{"compound": "BaSrTi2O6 (BST 50/50)", "space_group": "Amm2", "method": "PBE", "volume [Å³ per atom]": 12.9}
{"compound": "RhTe (rhodium monotelluride)", "space_group": "P63mc", "method": "PET-OMAD-S (machine-learned potential)", "compression modulus [GPa]": 75}
{"compound": "BeCd2ZnSe4", "space_group": "Pmm2", "method": "HSE06@PBE", "computed min. direct gap [eV]": 2.093}
{"compound": "GeSe (germanium monoselenide)", "system": "atomically thin sheet", "method": "HSE06", "computed min. direct gap [eV]": 1.542}
{"compound": "W3Nb3Al2C4", "space_group": "P3m1", "method": "PBEsol", "computed electronic band gap [eV]": 0.00}
{"compound": "H2ZrTeO6", "space_group": "R-3", "system": "at 4 GPa", "method": "r2SCAN", "remark": "doubtful", "direction-averaged hole mass mh (harmonic mean) [mₑ]": 1.104}
{"compound": "Na3TaNb2O9", "space_group": "P-3m1", "system": "(0001) in-plane biaxial strain of +2%", "method": "HSE06@PBE", "computed min. direct gap [eV]": 3.753}
{"compound": "PbZrO3 (lead zirconium oxide)", "space_group": "Amm2", "system": "-0.8% uniaxial deformation along [100]", "method": "r2SCAN", "electron effective mass m* [mₑ]": 0.36}
{"compound": "TiMoN2", "space_group": "P-6m2", "system": "fixed ZrMoN2 cell", "method": "PBEsol", "N(E) within ~0.2 eV of EF [states/eV per atom]": 0.512, "Fermi velocity averaged over the Fermi surface [10⁵ m/s]": 3.694}
{"compound": "GeTeO4", "space_group": "Cmmm", "method": "MS2", "direction-averaged hole mass mh (harmonic mean) [mₑ]": 0.539}
{"compound": "AlB4N5", "space_group": "R3m", "system": "(10-10) in-plane biaxial strain of -1%", "method": "PBE", "direction-averaged hole mass mh (harmonic mean) [mₑ]": 1.021}
{"compound": "TlPbBr3", "space_group": "Pm-3m", "method": "MACE-MPA-0 (machine-learned potential)", "compression modulus [GPa]": 21}
{"compound": "rhombohedral tungsten disulphide", "system": "(10-10) in-plane biaxial strain of -2%", "method": "GFN1-xTB (tight binding)", "remark": "without LO-TO splitting", "ω_max(Γ) [1/cm]": 451, "measured": "WS2 (P63/mmc): highest zone-centre phonon 438 cm⁻¹ (at 300 K, by infrared reflectance, on a pressed pellet)"}
{"compound": "SnPtS4", "space_group": "P2/m", "method": "PBE+D3(BJ)", "computed min. direct gap [eV]": 1.113}
{"compound": "In2PSb", "space_group": "P3m1", "system": "(0001) in-plane biaxial strain of -0.5%", "method": "MACE-MPA-0 (machine-learned potential)", "volume [Å³ per atom]": 30.9}
{"compound": "KLaSn2O6", "space_group": "P4/mmm", "system": "(001) in-plane biaxial strain of +0.8%", "method": "PBEsol", "volume [Å³ per atom]": 13.6}
{"compound": "Pt4AgLiIn2", "space_group": "P4/mmm", "method": "PET-OMat-S (machine-learned potential)", "elastic stiffness coefficient c44 [GPa]": 59.71}
{"compound": "Ag2CuIn3Sn2", "space_group": "Pm", "method": "SevenNet-0 (machine-learned potential)", "remark": "doubtful: it relaxed to a cell whose proportions differ from the given one's by over 8%", "volume [Å³ per atom]": 22.9}
{"compound": "In6Se7", "space_group": "P21/m", "system": "(100) in-plane biaxial strain of -1.5%", "method": "PET-MAD-S 1.6 (machine-learned potential)", "volume [Å³ per atom]": 25.8, "measured": "unstrained In6Se7 (P21): volume 25.55 Å³/atom (diffraction)"}
{"compound": "MnZnOS", "space_group": "P3m1", "system": "-2.25% strain along the [0001] axis, no transverse cell relaxation", "method": "PBE", "net spin moment [μB/atom]": 1.25}
{"compound": "BiAlO3", "space_group": "P63/mmc", "system": "fixed YAlO3 cell", "method": "mBJ", "computed electronic band gap [eV]": 2.65}
{"compound": "Pb2FeNbO6", "space_group": "Pmm2", "system": "spins ferromagnetic", "method": "LDA+U", "net spin moment [μB/atom]": 0.50}
{"compound": "BaHg2Si2S7", "space_group": "Pc", "method": "PBEsol", "E_f [eV atom⁻¹]": -0.72}
{"compound": "Ti5SiC6", "space_group": "P31m", "method": "r2SCAN", "E_f [eV atom⁻¹]": -0.58}